{"compound": "ordered Cd0.5Zn0.5S", "space_group": "P3m1", "system": "+1% axial strain in the [0001] direction", "method": "AM05", "atomic volume [A^3/atom]": 22.6}
{"compound": "ordered ZnS0.6Se0.4", "space_group": "R3m", "method": "GGA-PBE", "atomic volume [A^3/atom]": 21.5}
{"compound": "ordered W0.75Mo0.25Se2", "space_group": "Imm2", "system": "+0.8% isotropic strain within the (010) plane", "method": "GFN1-xTB (tight binding)", "atomic volume [A^3/atom]": 19.3}
{"compound": "NbSiC2", "space_group": "P3m1", "method": "SCAN", "atomic volume [A^3/atom]": 12.3}
{"compound": "wurtzite GaSb", "space_group": "P63mc", "method": "SevenNet-l3i5 (machine-learned potential)", "atomic volume [A^3/atom]": 29.8}
{"compound": "chalcopyrite silver thiogallate", "system": "1 GPa", "method": "GGA-PBEsol", "atomic volume [A^3/atom]": 20.7, "expt.": "AgGaS2 (I-42d) at ambient pressure: volume 21.30 Å³/atom (diffraction)"}
{"compound": "CaGa2", "space_group": "P63/mmc", "system": "at 2 GPa", "method": "PET-MAD-S 1.6 (machine-learned potential)", "atomic volume [A^3/atom]": 20.4}
{"compound": "Cu", "space_group": "Fm-3m", "method": "GGA-PBE", "atomic volume [A^3/atom]": 11.9, "expt.": "volume 11.81 Å³/atom (diffraction)"}